When Ru$_{3}$Si (Fm-3m, #225) is calculated with PBEsol, the magnetic moment is 0.38 μB/atom.
We ran PBEsol+SOC on Sr$_{2}$CoPd$_{3}$Al$_{4}$ (P-4m2, #115) and found that its magnetic moment is 0.05 μB/atom.
When RuIr$_{2}$Ge (Fm-3m, #225) is calculated with LDA, the magnetic moment is 0.33 μB/atom.
When Ba$_{2}$SrRuSe$_{6}$ (R-3, #148) is calculated with r2SCAN, the magnetic moment is 0.28 μB/atom.
When Cs2KMoF6 (Fm-3m) is calculated with optPBE-vdW, the magnetic moment is 0.30 μB/atom.
We ran LDA on hcp cobalt (collinear uudd ordering) and found that its magnetic moment is 0.00 μB/atom. As measured, Co (hcp, P63/mmc) has a saturation moment per atom of 1.71 μB.
We ran PBEsol on Pd$_{2}$MnGa (Fm-3m, #225) and found that its magnetic moment is 1.03 μB/atom.
When CaEuFe4Si4 (Cmmm) (-2% biaxial strain in the (010) plane) is calculated with r2SCAN, the magnetic moment is 1.51 μB/atom.
When MoRu$_{6}$Co$_{3}$ (P3m1, #156) (+3% (10-10) biaxial strain) is calculated with HSE06 (remark: doubtful: the cells may be in different spin or electronic states, so their differences needn't come from the stated change), the magnetic moment is 0.67 μB/atom.
When IrPd$_{3}$Ni (Cm, #8) is calculated with r2SCAN, the magnetic moment is 0.47 μB/atom.
When Mn$_{3}$CoPd$_{2}$ (P4/mmm, #123) is calculated with WC, the magnetic moment is 2.24 μB/atom.
When NaCrSe2 (P-3m1) (at 4.5 GPa) is calculated with PBEsol, the magnetic moment is 0.75 μB/atom. Measurements on NaCrSe2 (R-3m) at ambient pressure find a saturation moment per atom of 0.75 μB (single crystal, in a saturating field, 2 K, SQUID magnetometry).
We ran r2SCAN on CsPrS$_{2}$ (R-3m, #166) (pressurized to 1 GPa) and found that its magnetic moment is 0.50 μB/atom.
We ran PBEsol+U on NpBr$_{3}$ (neptunium tribromide) (P6$_{3}$/m, #176) and found that its magnetic moment is 1.00 μB/atom.
We ran LAK on CrPt7 (Fm-3m) and found that its magnetic moment is 0.18 μB/atom.
We ran r2SCAN on PuIn$_{3}$ (Pm-3m, #221) (remark: not the ground state) and found that its magnetic moment is 1.39 μB/atom.
We ran PBEsol on Ag$_{2}$CrS$_{2}$F (P-3m1, #164) (parallel (FM) spin order) and found that its magnetic moment is 0.50 μB/atom.
We ran PBEsol on CuGeF$_{6}$ (P-3, #147) (remark: doubtful) and found that its magnetic moment is 0.04 μB/atom.
When Mn$_{2}$HgS$_{2}$Te (I-4m2, #119) is calculated with PBEsol (remark: not the ground state), the magnetic moment is 1.62 μB/atom.
When CsTlRuBr$_{6}$ (P4/nmm, #129) is calculated with N12, the magnetic moment is 0.22 μB/atom.
When UNiGa (P-62m) is calculated with PBEsol+SOC, the magnetic moment is 0.52 μB/atom. As measured, UNiGa (P-62m) has a saturation moment per atom of 0.433 μB (single crystal, along c).
We ran r2SCAN on Mn$_{7}$Ni (Pmmm, #47) (+4.5% (001) biaxial strain, out-of-plane dimension fixed) (remark: doubtful: the cells may be in different spin or electronic states, so their differences needn't come from the stated change) and found that its magnetic moment is 1.39 μB/atom.
We ran r2SCAN+rVV10 on HfReSe$_{3}$Te (P3m1, #156) and found that its magnetic moment is 0.29 μB/atom.
We ran r2SCAN+rVV10 on FeIn$_{3}$ (P4$_{2}$/mnm, #136) (cell parameters taken from RuIn$_{3}$) and found that its magnetic moment is 0.51 μB/atom.
When cubic ZrCuF$_{6}$ is calculated with PBEsol+SOC, the magnetic moment is 0.12 μB/atom.
We ran PBEsol on MnNi5Ga4 (P4/mmm) (on the lattice of MnNi5Al4) and found that its magnetic moment is 0.41 μB/atom.
We ran PBEsol on Fe$_{2}$Mo (P6$_{3}$/mmc, #194) (-0.75% (11-20) biaxial strain) and found that its magnetic moment is 0.41 μB/atom.
When MnFe$_{3}$Co$_{2}$Pt$_{4}$ (Pmm2, #25) is calculated with r2SCAN, the magnetic moment is 1.88 μB/atom.
We ran PBEsol+SOC on rambergite (manganese(II) sulfide) (pressurized to 1.5 GPa) (remark: not the ground state) and found that its magnetic moment is 2.40 μB/atom.
We ran r2SCAN on FePt (iron platinum) (Amm2, #38) and found that its magnetic moment is 1.74 μB/atom. When FePt (P4/mmm) is measured, the saturation moment per atom is 1.7 μB (magnetization).
We ran r2SCAN+D3(BJ) on C4MnNTe5 (C2/c) and found that its magnetic moment is 0.14 μB/atom.
We ran mBEEF on Fe2WCSn (P4/mmm) (+2% biaxial strain in the (001) plane, other dimensions held) and found that its magnetic moment is 0.79 μB/atom.